compound & space group & case & method & remark & result & measured \\
\hline
NbReS$_{2}$Se$_{2}$ & P3m1 & - & r2SCAN+rVV10 & doubtful: it includes the strain energy of another functional's geometry & ΔH$_{f}$ -0.71 eV/atom & - \\
Ge5S2Se3 & C2/m & at 1.5 GPa & DFT-PBE & - & volume per atom 21.0 A^3/atom & - \\
ZrWN & P3m1 & on the lattice of ZrWC & DFT-PBE & - & average nearest-neighbour interatomic distance 2.194 Å; avg. NN distance at the N site (6 neighbors) 2.214 Å & - \\
ordered Cs$_{0.5}$Li$_{0.5}$Cl$_{0.5}$Br$_{0.5}$ & R3m & under 1.5 GPa pressure & DFT-PBE & - & theoretical smallest valence-to-conduction band gap at the same k-point 4.245 eV & - \\
rhombohedral BiAlO3 & R3c & - & vdW-DF-C09 & - & ΔH$_{f}$ -2.35 eV/atom & - \\
B1 lanthanum monophosphide & - & - & PET-OMAD-S (machine-learned potential) & - & volume per atom 26.9 A^3/atom & volume = 27.18 Å³/atom (diffraction) \\
Co$_{6}$LiO$_{8}$Y & R3 & - & DFT-r2SCAN & - & maximum spin magnetic moment on a single atom 2.530 Bohr magnetons & - \\
AlAs$_{6}$Ga$_{3}$In$_{2}$ & P3m1 & under biaxial strain of +1% in the (0001) plane, other dimensions fixed & DFT (LDA) & - & elastic strain energy 2.366 meV/atom; average of the two in-plane principal stresses (tension taken as positive) 1.552 GPa & - \\
GeO$_{6}$Si$_{2}$ & C222 & (010) plane strained biaxially by -2% & PET-MAD-S 1.6 (machine-learned potential) & - & volume per atom 14.3 A^3/atom & - \\
GeNiTiV & Pmn2$_{1}$ & - & DFT-r2SCAN & - & theoretical band-gap energy 0.00 eV & - \\
C$_{4}$PdPtRb$_{4}$ & P-3m1 & (0001) plane strained biaxially by +3% & DFT-PBEsol & - & volume per atom 27.3 A^3/atom & - \\
cubic antiperovskite INa$_{3}$O & - & (001) plane strained biaxially by +1.2% & DFT-PBE & - & volume per atom 21.6 A^3/atom & - \\
magnesium silicon nitride & R3m & - & BLYP & without LO-TO splitting & maximum zone-center phonon frequency (no LO-TO splitting) 996 cm⁻¹ & MgSiN2 (wurtzite-derived orthorhombic, Pna21): highest zone-centre phonon = 1026 cm⁻¹ (powder, Raman) \\
Co$_{2}$RhRu & P3m1 & (0001) plane strained biaxially by -0.75% & PET-OMat-S (machine-learned potential) & - & elastic strain energy 2.062 meV/atom; average of the two in-plane principal stresses (tension taken as positive) -3.583 GPa & - \\
CNTiV & P4/mmm & +2% [001] uniaxial strain & PET-OMAD-S (machine-learned potential) & - & volume per atom 9.2 A^3/atom & - \\
2H-gallium monosulfide & - & (0001) plane strained biaxially by +0.8% & HSE06@PBE & - & theoretical smallest valence-to-conduction band gap at the same k-point 2.319 eV & unstrained GaS (P63/mmc): smallest direct gap = 2.92 eV (modulated reflectance at room temperature) \\
ordered CuCl$_{0.5}$Br$_{0.5}$ & P3m1 & - & vdW-DF-C09 & - & volume per atom 20.9 A^3/atom & - \\
wurtzite MgTe & P63mc & +1% biaxial strain in the (0001) plane, other dimensions held & DFT-PBE & - & hole effective mass m$_{h}$* harmonically averaged over directions 0.455 mₑ; elastic strain energy 1.620 meV/atom; average of the two in-plane principal stresses (tension taken as positive) 0.759 GPa & - \\
rocksalt magnesium monosulfide & - & - & DFT-PBEsol & - & static k value 14.5 & static permittivity = 11 (rock salt) \\
CdHgZr2S6 & R32 & +1.6% biaxial strain in the (0001) plane & PBE0@PBE & - & theoretical band-gap energy 2.45 eV & - \\
HgMg$_{6}$Sn & P4/mmm & - & DFT-PBE & - & volume per atom 22.1 A^3/atom & - \\
ordered Zr$_{0.5}$Hf$_{0.5}$N & P4/mmm & - & PET-OMat-S (machine-learned potential) & - & ΔH$_{f}$ -1.81 eV/atom & - \\
Se$_{4}$SnV & P2/m & - & PBE+D3(BJ) & - & ΔH$_{f}$ -0.45 eV/atom & - \\
AgCdVO4 & Pnma & -1.2% uniaxial strain along [001] & DFT-PBE & - & unit-cell edge length a 10.07 Å; lattice constant b 7.090 Å; c-axis lattice parameter 5.458 Å; crystallographic density D$_{x}$ 5.716 g/cm³; average nearest-neighbour interatomic distance 1.896 Å; shortest O–neighbor distance in the first coordination shell 1.708 Å & AgCdVO4 (Pnma): a = 9.786, b = 6.994, c = 5.439 Å (diffraction, on the paper's own axes) \\